SrLaAu2P2 (space group P-3m1) was studied in r²SCAN, where its mean atomic volume equals 22.9 Å³/atom. LaHgBiO (space group P4/nmm) was studied in HSE, where its mean atomic volume equals 24.1 Å³/atom. Rb4Li4Te3Se (space group I4mm) was studied in PET-OMat-S (machine-learned potential), where its mean atomic volume equals 31.6 Å³/atom. Pb7STe6 (space group R-3m) was studied in r²SCAN, where its mean atomic volume equals 33.6 Å³/atom. Within r²SCAN, Ba4TeO3 (space group Pm-3m) is found to have a mean atomic volume of 28.8 Å³/atom. Within HSE, SrCu2SiSe4 (space group I-42m) is found to have a mean atomic volume of 23.2 Å³/atom. Within PET-MAD-S 1.6+D3(BJ) (machine-learned potential), AgCd2AlTe4 (space group I-42m) (pressurized to 1.5 GPa) is found to have a mean atomic volume of 31.2 Å³/atom. Zn2HfO4 (space group C2/m) was studied in r²SCAN, where its mean atomic volume equals 12.7 Å³/atom. Within r²SCAN, PbMgSSe (space group P-4m2) is found to have a mean atomic volume of 30.5 Å³/atom. TiMo5 (space group P-1) was studied in EAM (force field), where its mean atomic volume equals 15.9 Å³/atom. Sr2SSe (space group R-3m) was studied in r2SCAN-L, where its mean atomic volume equals 28.9 Å³/atom. AuInO2 (space group R-3m) was studied in LDA+U, where its mean atomic volume equals 14.2 Å³/atom. TiSiC2 (space group P3m1) was studied in PET-OMAD-S (machine-learned potential), where its mean atomic volume equals 11.6 Å³/atom. K2NaOI (space group P4/mmm) was studied in BLYP, where its mean atomic volume equals 29.6 Å³/atom. Within BEEF-vdW, Hf3Al2B4 (space group R32) (+1.6% [1-100] uniaxial strain) is found to have a mean atomic volume of 12.6 Å³/atom. ZnO (space group F-43m) (-1.2% uniaxial strain along [001]) was studied in PBEsol0, where its mean atomic volume equals 11.5 Å³/atom. Experimentally, unstrained ZnO (P63mc) has a volume of 11.90 Å³/atom (298 K, diffraction). Within DFT-LDA, Bi4O7 (space group P-1) is found to have a mean atomic volume of 15.0 Å³/atom. In experiments on it, the volume is 15.47 Å³/atom (diffraction). Within r²SCAN, Sc4In3N7 (space group Immm) is found to have a mean atomic volume of 11.9 Å³/atom. Within PET-OMat-S+D3(BJ) (machine-learned potential), rhombohedral tungsten(IV) sulfide is found to have a mean atomic volume of 17.6 Å³/atom. Measurements on it find a volume of 17.74 Å³/atom (diffraction). Within SevenNet-l3i5 (machine-learned potential), Cs2Co4Se3S (space group Amm2) is found to have a mean atomic volume of 22.1 Å³/atom. Within HSE, CsK2F3 (space group P-3m1) is found to have a mean atomic volume of 22.0 Å³/atom. Within optB88-vdW, Zn2SnGePAs3 (space group P1) is found to have a mean atomic volume of 24.4 Å³/atom. Hg3ZnTe4 (space group Pm) was studied in Stillinger-Weber (force field), where its mean atomic volume equals 32.3 Å³/atom. CaZn3SeTeS2 (space group Pmm2) was studied in r²SCAN, where its mean atomic volume equals 25.1 Å³/atom. Within HSE, D019 WCo3 (space group P63/mmc) (-1% uniaxial strain along [0001]) (remark: doubtful) is found to have a mean atomic volume of 11.5 Å³/atom. When unstrained WCo3 (P63/mmc) is measured, the volume is 11.69 Å³/atom (diffraction). Co3NiCu8 (space group P-3m1) was studied in PET-OMat-S (machine-learned potential), where its mean atomic volume equals 11.4 Å³/atom. Within OFR2, ScZn2Al (space group P4/mmm) is found to have a mean atomic volume of 16.3 Å³/atom. Within vdW-DF-cx, La2Ni (space group I4/mcm) is found to have a mean atomic volume of 25.4 Å³/atom. Ga2S3 (digallium trisulfide) (space group Fddd) was studied in PET-OMAD-S (machine-learned potential), where its mean atomic volume equals 18.7 Å³/atom. Measurements on Ga2S3 (Cc) find a volume of 21.34 Å³/atom (294 K, diffraction). Mg3ZnO4 (space group Imm2) (pressurized to 4 GPa) was studied in GGA-PBEsol, where its mean atomic volume equals 10.8 Å³/atom. Ta4W (space group R-3m) was studied in EAM (force field), where its mean atomic volume equals 17.5 Å³/atom. Within optB88-vdW, MgSn2Sb2 (space group Cmc21) is found to have a mean atomic volume of 30.4 Å³/atom.